Calculated properties

## fcc Ru
PBE results
elastic constant C44: 241.3 GPa
Poisson's ratio (Hill average): 0.251
longitudinal speed of sound in a polycrystal: 6.736 km/s
transverse speed of sound in a polycrystal: 3.886 km/s
elastic Debye temperature: 535.0 K
lab value: Ru (P63/mmc): longitudinal speed of sound 6.75 km/s (single crystal), transverse speed of sound 3668 m/s (polycrystal, 293 K), Debye temperature 600 K (0 K); Ru (hcp, P63/mmc): Poisson's ratio 0.25 (298 K, annealed)

## In2TeSe (space group R3m, no. 160)
LDA results
remark: doubtful
elastic constant C44: 9.84 GPa
Poisson's ratio (Hill average): 0.281

## Al3B3N5P (space group P3m1)
PBE+D3(BJ) results
elastic constant C44: -0.52 GPa

## Lu2GaYO6 (space group P-6m2, no. 187)
MACE-MPA-0+D3(BJ) (machine-learned potential) results
elastic constant C44: 72.88 GPa
Poisson's ratio (Hill average): 0.321
longitudinal speed of sound in a polycrystal: 5.609 km/s
transverse speed of sound in a polycrystal: 2.880 km/s
elastic Debye temperature: 404.4 K

## Co2Ni2Al3 (space group R-3m, no. 166)
MEAM (force field) results
elastic constant C44: 76.04 GPa
Poisson's ratio (Hill average): 0.320
longitudinal speed of sound in a polycrystal: 6.262 km/s
transverse speed of sound in a polycrystal: 3.223 km/s
elastic Debye temperature: 458.6 K

## Zr2InB (space group P63/mmc, no. 194)
MACE-MPA-0 (machine-learned potential) results
elastic constant C44: 54.59 GPa
Poisson's ratio (Hill average): 0.299
longitudinal speed of sound in a polycrystal: 4.845 km/s
transverse speed of sound in a polycrystal: 2.595 km/s
elastic Debye temperature: 321.7 K

## Ba2TiTaO6 (space group P4/mmm, no. 123)
MACE-MPA-0 (machine-learned potential) results
elastic constant C44: 88.73 GPa

## TaCrN2 (space group P-6m2, no. 187)
PET-OMat-S (machine-learned potential) results
remark: not the ground state
elastic constant C44: 133.9 GPa
Poisson's ratio (Hill average): 0.233
longitudinal speed of sound in a polycrystal: 6.667 km/s
transverse speed of sound in a polycrystal: 3.932 km/s
elastic Debye temperature: 607.9 K

## ZrHf2N4 (space group R3m, no. 160)
PET-OMAD-S (machine-learned potential) results
elastic constant C44: 109.4 GPa
Poisson's ratio (Hill average): 0.259
longitudinal speed of sound in a polycrystal: 6.401 km/s
transverse speed of sound in a polycrystal: 3.650 km/s
elastic Debye temperature: 512.9 K

## Ta3Nb5P8 (space group P3m1, no. 156)
PET-OMat-S (machine-learned potential) results
elastic constant C44: 181.6 GPa
Poisson's ratio (Hill average): 0.240
longitudinal speed of sound in a polycrystal: 6.572 km/s
transverse speed of sound in a polycrystal: 3.845 km/s
elastic Debye temperature: 502.6 K

## NiCuAl2 (space group R3m)
EAM (force field) results
remark: doubtful: it relaxed to a cell whose proportions differ from the given one's by over 8%
elastic constant C44: 30.76 GPa
Poisson's ratio (Hill average): 0.336
longitudinal speed of sound in a polycrystal: 4.825 km/s
transverse speed of sound in a polycrystal: 2.400 km/s
elastic Debye temperature: 331.9 K

## CaCu2SnSe4 (space group I-4, no. 82)
MACE-MPA-0 (machine-learned potential) results
elastic constant C44: 12.76 GPa

## RuCoNiSi6 (space group P3m1, no. 156)
MACE-MPA-0 (machine-learned potential) results
elastic constant C44: 41.85 GPa

## SrAl2TiO6 (space group P4/mmm, no. 123)
CHGNet 0.3.0 (machine-learned potential) results
elastic constant C44: 83.18 GPa
Poisson's ratio (Hill average): 0.299
longitudinal speed of sound in a polycrystal: 8.419 km/s
transverse speed of sound in a polycrystal: 4.507 km/s
elastic Debye temperature: 693.1 K

## In4Ga3As7 (space group R3m, no. 160), R3m order with 29% unlike pairs
PET-OMAD-S+D3(BJ) (machine-learned potential) results
elastic constant C44: 24.15 GPa
Poisson's ratio (Hill average): 0.301
Vickers hardness (empirical estimate): 4.277 GPa
longitudinal speed of sound in a polycrystal: 4.202 km/s
transverse speed of sound in a polycrystal: 2.241 km/s
elastic Debye temperature: 254.6 K

## Ce2ZrS6 (space group P-3m1, no. 164)
SevenNet-0 (machine-learned potential) results
elastic constant C44: 26.63 GPa
Poisson's ratio (Hill average): 0.387
longitudinal speed of sound in a polycrystal: 4.802 km/s
transverse speed of sound in a polycrystal: 2.064 km/s
elastic Debye temperature: 245.5 K